Calculated properties

1. Mg2O3Zn (#164), under biaxial strain of +2% in the (0001) plane: DFT (LDA) volume 9.4 Å³/atom
2. Ga2NbTi (#47): SCAN density of states within about 0.2 eV of the Fermi level 0.442 states/eV per atom, mean Fermi velocity 5.171 10⁵ m/s
3. Al5NP4 (#44), uniaxially strained by +1.6% along [010], zero transverse strain: PBE+D3 hole mass (harmonic mean over directions) 0.438 m_e, energy relative to the unstrained cell 2.761 meV/atom, uniaxial stress, positive in tension 2.972 GPa
4. B2 CoGa: PET-OMAD-S (machine-learned potential) volume 11.5 Å³/atom; vs experiment: volume 11.98 Å³/atom (diffraction)
5. SeTeW (#187): optB86b-vdW (remark: doubtful: it includes the strain energy of another functional's geometry) formation energy -0.26 eV/atom
6. Al2LaLuO6 (#164), at 3 gigapascals: DFT (r2SCAN) lattice constant a 3.515 Å, lattice constant c 11.38 Å, density 6.325 g/cm³, mean distance to the nearest neighbour 1.930 Å, shortest distance from Lu to its first shell of neighbours 2.241 Å, longest distance from Lu to its first shell of neighbours 2.241 Å
7. ordered AlSb0.25P0.75 (#215), +2% [001] uniaxial strain: DFT-PBEsol lowest optical phonon at the zone centre (negative if imaginary) 96.88 cm⁻¹
8. Se6SnTaZr (#156): r2SCAN+D3(BJ) lattice constant a 3.702 Å, lattice constant c 18.61 Å, density 6.501 g/cm³, mean distance to the nearest neighbour 2.662 Å, shortest distance from Ta to its first shell of neighbours 2.634 Å, longest distance from Ta to its first shell of neighbours 2.635 Å
9. Co3Fe2Pd3 (#166): DFT-PBEsol density of states within about 0.2 eV of the Fermi level 1.006 states/eV per atom, spin polarisation near the Fermi level -71.47 %, largest spin moment on one atom 2.870 μB
10. A15 Nb3Si: DFT-PBEsol density of states within about 0.2 eV of the Fermi level 1.295 states/eV per atom
11. B8FeMn (#12), keeping the MoFeB8 lattice: DFT-PBE density of states within about 0.2 eV of the Fermi level 0.174 states/eV per atom, spin polarisation near the Fermi level -9.84 %, largest spin moment on one atom 0.589 μB
12. GeO4Ti (#47), -2% [100] uniaxial strain: hybrid DFT (HSE06) theoretical smallest direct gap 3.081 eV